formula	space group	case	theory	result
PbGa3Te3I2	P3m1	-	HSE06 hybrid DFT	theoretical least direct gap 1.27 eV; theoretical band gap with spin-orbit coupling 0.94 eV
Cs4HgBr3	P4/mmm	-	r²SCAN+rVV10	shear modulus 8 GPa; Young's modulus 21 GPa
Hf3TaSn2B6	P3m1	-	r2SCAN meta-GGA	formation energy -0.74 eV/atom
La8Pd9Se12	I-42d	-	r2SCAN meta-GGA	shear modulus 30 GPa; Young's modulus 79 GPa
Ti2PN	P63/mmc	-	r2SCAN meta-GGA	bulk modulus 208 GPa
ZnMo2O7	P21	(010) face	r2SCAN meta-GGA	surface energy 0.19 J/m2
Ca3Hf2O7	Cmc21	ion: Mn2+	a hybrid's calculation of manganese's light (HSE06 ΔSCF on r²SCAN+U's structure, scaled to measurement)	energy of Mn²⁺'s emission 2.06 eV
Sc3In2Te6	C2/m	-	r²SCAN+rVV10	volume 30.8 Å³/atom